Calculated properties

formula  space group  case  theory  result  expt.
AlGaSc$_{2}$N$_{4}$  C2/m  -  PET-OMat-S (machine-learned potential)  volume 10.3 Å³ per atom  -
Zn$_{5}$S$_{2}$Se$_{2}$Te  I-4m2  -  PET-MAD-S 1.6 (machine-learned potential)  lowest optical phonon at the zone centre (negative if imaginary) 52.61 cm⁻¹  -
Pd  Fm-3m  -  EAM (force field)  shear modulus (Hill average) 49.38 GPa; Young's modulus (Hill average) 136.6 GPa; elastic constant C11 232.8 GPa; elastic constant C12 175.7 GPa; elastic constant C44 71.31 GPa; Poisson's ratio (Hill average) 0.383  shear modulus = 43 GPa (polycrystal), Young's modulus = 117 GPa (fcc), C11 = 227.1 GPa (single crystal, 300 K), C12 = 173 GPa (single crystal, 298 K), C44 = 71.7 GPa (at room temperature, on a single crystal), Poisson's ratio = 0.3893 (298 K, quasi-isotropic)
CoFe$_{3}$B$_{4}$  Imm2  -  SCAN  calculated band gap 0.00 eV  -
Al$_{4}$PSbAs$_{2}$  I-4  +0.8% biaxial strain in the (001) plane  PET-OMAD-S (machine-learned potential)  volume 23.8 Å³ per atom  -
bcc Fe  Im-3m  -  GGA-PBE  lattice constant a 2.830 Å; density 8.186 g/cm³; mean distance to the nearest neighbour 2.451 Å  a = 2.86 Å (α, bcc, 293 K), density = 7.88 g/cm³ (bcc, 298 K)
SnPbS2  P4/nmm  on the lattice of SnPbSe2  PBE0  calculated band gap 1.58 eV  unstrained SnPbS2 (Pnma): optical gap = 1.05 eV
Nb3V3SnGe  Pmm2  -  GGA-PBE  longest distance from Sn to its first shell of neighbours 2.906 Å  -